Nd2NiO4 (I4/mmm): theory against experiment

Lattice constant a. Calculations give 3.828 Å with GGA-PBEsol and 3.885 Å with GGA-PBE. Experiment gives 3.81 Å (K2MgF4 type).

Lattice constant c. Calculations give 11.86 Å with GGA-PBEsol and 12.09 Å with GGA-PBE. Measurements give 12.31 Å (K2MgF4 type) and 12.214 Å (diffraction).

Volume. Calculations give 12.9 Å³/atom with r2SCAN+U, 13.96 Å³/atom with PET-OMat-S (machine-learned potential), 13.03 Å³/atom with GGA-PBE, 13.76 Å³/atom with SevenNet-0 (machine-learned potential), 12.42 Å³/atom with GGA-PBEsol, 14.06 Å³/atom with rigid-ion Morse (force field) and 12.89 Å³/atom with r²SCAN. In the lab it is 12.96 Å³/atom (diffraction).